Calculated properties

Task: estimate the rev-vdW-DF2 result for a free-standing 2D crystal of hexagonal BAs (boron monoarsenide) (space group P6_3/mmc) (4-layer-thick film).
Answer: ionization energy 5.15 eV

Q: What does SevenNet-0 (machine-learned potential) give for titanium(IV) oxide(B)?
A: The volume is 12.2 Å³/atom.
In experiments on TiO2 (P42/mnm), the volume is 10.41 Å³/atom (diffraction).

Task: estimate the PBE+D3(BJ) result for monoclinic zirconium molybdenum sulfide ZrMo2S6 (space group Cm).
Answer: mean spacing of the layers 5.823 Å

Q: What does DFT-r2SCAN give for the (110) surface of zinc-blende SiGe (space group F-43m) (9.8 Å film, hydrogen-capped)?
A: The surface energy relative to the bulk and H2 molecules is 0.231 J/m².

Q: What does WC give for orthorhombic intermetallic BeTa3Ga (space group Cmmm)?
A: The density of states within about 0.4 eV of the Fermi level is 0.517 states/eV per atom.

Q: What does r²SCAN+SOC give for Ta substituting for Nb in NbP (space group I41md) (1 in 18) (remark: doubtful: it includes the strain energy of another functional's geometry)?
A: The substitution energy is 0.17 eV.

Q: What does DFT-PBE give for an In substitutional on vanadium (In_V) in rhombohedral VSiC2 (space group R3m) (substituted fraction x = 1/7)?
A: The density of states within about 0.4 eV of the Fermi level is 0.419 states/eV per atom.

Q: What does HSE06@PBE give for the (11-20) trigonal cesium potassium bromide CsKBr2 surface (space group P-3m1) (thickness t = 9.4 Å)?
A: The computed smallest direct gap is 5.154 eV.

Q: What does MACE-MPA-0 (machine-learned potential) give for a neutral Cl antisite on the Br site (ClBr) in hexagonal Na3Cl2Br (space group P-6m2) (24-atom cell, chemical potentials of the pure elements)?
A: The formation energy is -0.41 eV.

Task: estimate the DFT-r2SCAN result for trigonal Al3InC2O2 (space group P3m1).
Answer: density of states within about 0.4 eV of the Fermi level 0.083 states/eV per atom

Task: estimate the PBE+D3 result for the (11-20) rhombohedral HgZnSeTe surface (space group R3m) (thickness t = 4.3 Å) (remark: doubtful: it includes the strain energy of another functional's geometry).
Answer: surface energy 0.30 J/m2

Task: estimate the DFT (LDA) result for a free-standing 2D crystal of CdI2-type stannic selenide (1L).
Answer: ionization energy 6.10 eV